Simulation summary

DFT-PBE gives InYAl2N4 [Pm] a volume of 13.5 Å³ per atom.

GFN1-xTB (tight binding) predicts that ordered InP0.2As0.8 [No. 82] (uniaxial strain ε = -2% along [100]) has a volume of 27.6 Å³ per atom.

AM05 gives cubic BaPbO3 [Pm-3m] a volume of 16.3 Å³ per atom. Experimentally, BaPbO3 (C2/m) has a volume of 15.47 Å³/atom (diffraction).

MACE-MPA-0 (machine-learned potential) predicts that MoWTaC3 [No. 156] has a volume of 10.7 Å³ per atom.